PET-OMAD-S (machine-learned potential) predicts that Rh₄Sr₃Zn₂ [C2/m] (remark: without LO-TO splitting) has a highest phonon wavenumber at q = 0 (without LO–TO splitting) of 256 1/cm. r2SCAN+rVV10 predicts that arsenic-site selenium in chromium diarsenide [Pnn2] (substitution level 1/24) (remark: doubtful) has a net spin magnetization integrated over the cell of 0.041 Bohr magnetons and a largest local spin magnetic moment μ_spin of 2.777 Bohr magnetons. DFT-r2SCAN predicts that a (110) film of Rb3Bi (about 10 Å thick) has an electron affinity χ of 2.5 eV. DFT (LDA) predicts that an ordered Ga₀.₅Al₀.₅P(001) slab [P2/m] (19.4 Å thick film) has an ionization energy of 4.8 eV. DFT-PBEsol gives IrO₆Sc₂ [P4₂/mnm] a single-crystal elastic constant C33 of 319.6 GPa, a single-crystal elastic constant C44 of 74.99 GPa and a Poisson's ratio from the Hill-averaged bulk and shear moduli of 0.347. DFT-HSE06 predicts that O substituting for B (site 1 of 5) in MgB7 [C2/m] (1 in 56) (remark: doubtful) has a theoretical largest spacing between adjacent energy levels near the Fermi level of 0.453 eV. When undoped MgB7 (Imma) is measured, the band gap is 1.9 eV (single crystal, UV-vis spectroscopy). DFT-PBEsol gives a (001)-cut slab of Ba₃CuPd₃ (~15 Å thick, indexed on the ordered crystal's axes, outermost Pd replaced by Pt) a mean NN distance of 2.794 Å, a thickness d from the bottommost to the topmost atom of 12.84 Å and a nearest-neighbour distance from a substitution site to the rest of the slab of 2.722 Å. DFT-PBEsol predicts that MnFeS3 [P21/m] has a net magnetization of 0.7 Bohr magnetons per atom. PBEsol+DMFT gives a BaMnP(100) slab [P4/nmm] (7.5 Å thick film) a largest local d moment surviving at long times in the paramagnet of 2.630 Bohr magnetons and a largest instantaneous d-shell moment m_inst of 2.972 Bohr magnetons. PET-MAD-S 1.6 (machine-learned potential) predicts that the neutral niobium vacancy in AgAu₂Nb [Cm] (36-atom cell, chemical potentials of the pure elements) has an energy of formation of 1.3 eV. DFT-HSE06 predicts that cadmium-site aluminum in CaCdF₆Rb₂ [Fm3̄m] (substitution level 1/4) has a theoretical largest spacing between adjacent energy levels near the Fermi level of 6.991 eV and a theoretical gap between the highest occupied and lowest unoccupied levels of 0.000 eV. DFT-HSE06 predicts that a L12 ytterbium trialuminide(111) slab (9.7 Å thick film) has a theoretical E_gap of 0.0 eV. Experimentally, bulk YbAl3 (Pm-3m) has a band gap of 0 eV (a metal, no gap).